At the HSE06 hybrid DFT level, CuZn2InSe4 [I-42m] (at 2 GPa) shows a theoretical bandgap of 1.40 eV.
According to HSE06 hybrid DFT, Al₂ScLaO₆ [Imm2, #44] (biaxially strained by +4.5% in the (010) plane) has a theoretical bandgap of 5.26 eV.
At the DFT (PBE) level, HZO [Pmmn, #59] shows a theoretical bandgap of 4.31 eV.
According to DFT (PBE), TaBiBa₂O₆ [P4/mmm, #123] (under 3 GPa pressure) has a theoretical bandgap of 0.00 eV. Experiment gives TaBiBa2O6 (R-3) a band gap of 3.2 eV (film, 40 nm, optical absorption).
According to r2SCAN0, Sn₂LaNaO₆ [Fm3̄m, #225] has a theoretical bandgap of 4.76 eV.
At the HSE06@PBE level, zinc-blende gallium nitride (under 4.5 GPa pressure) shows a theoretical bandgap of 2.95 eV. As measured, GaN (zincblende, F-43m) at ambient pressure has a band gap of 3.23 eV (298 K).
At the AM05 level, In₃As₂Sb [Cm, #8] (50% unlike-species pairs, Cm ordering) shows a theoretical bandgap of 0.00 eV.
At the HSE06 hybrid DFT level, tetragonal lead titanate [P4mm, #99] shows a theoretical bandgap of 2.87 eV.
According to DFT (PBE), InGaSiGeO₇ [P1, #1] has a theoretical bandgap of 2.54 eV.
According to HSE06@PBE, Y3CF5 [P-62m] (at 4 GPa) has a theoretical bandgap of 1.99 eV.
At the GFN1-xTB (tight binding) level, PbSi₅N₈ [F4̄3m, #216] shows a theoretical bandgap of 2.84 eV.
According to HSE06 hybrid DFT, RbZn4As3 [P4/mmm] has a theoretical bandgap of 0.72 eV. In the lab, RbZn4As3 (P4/mmm) shows a band gap of 0.58 eV (polycrystal, Arrhenius fit of intrinsic resistivity above 595 K).
At the WC level, NbSiC₂ [R3m, #160] shows a theoretical bandgap of 0.00 eV.
According to DFT (PBE), magnesium oxide [F4̄3m, #216] has a theoretical bandgap of 3.48 eV. In experiments on MgO (Fm-3m), the band gap is 7.8 eV.
At the PW91 level, pyrochlore yttrium pyrogermanate (+2.4% uniaxial deformation along [111]) shows a theoretical bandgap of 3.05 eV.
According to r2SCAN meta-GGA, W₅Ge₃ [I4/mcm, #140] has a theoretical bandgap of 0.00 eV.
At the r2SCAN meta-GGA level, AlIrRuTi [P4mm, #99] (+1.5% uniaxial deformation along [001]) shows a theoretical bandgap of 0.00 eV.
At the AM05 level, galena (PbS) [Fm-3m] (at 1 GPa) shows a theoretical bandgap of 0.36 eV. Experiment gives PbS (Fm-3m) at ambient pressure a band gap of 0.42 eV (300 K).
At the DFT (PBEsol) level, CSi7 [Amm2] (+0.5% uniaxial strain along [010]) shows a theoretical bandgap of 0.00 eV.
According to DFT (PBE), Pt2CdSe3 [P-3m1] has a theoretical bandgap of 0.00 eV.
At the r2SCAN meta-GGA level, lutetium tantalate [P4̄m2, #115] shows a theoretical bandgap of 2.53 eV.
According to DFT (PBEsol), Ni₅Pt₃Si₄ [P3m1, #156] (biaxially strained by +0.75% in the (101̄0) plane) has a theoretical bandgap of 0.00 eV.
At the DFT (PBE) level, a sheet of HfSn2SSe5 (+1% uniaxial strain along a shortest lattice vector) shows a theoretical bandgap of 0.39 eV.
According to r2SCAN meta-GGA, a 2D form of TiHfTe₄ has a theoretical bandgap of 0.00 eV.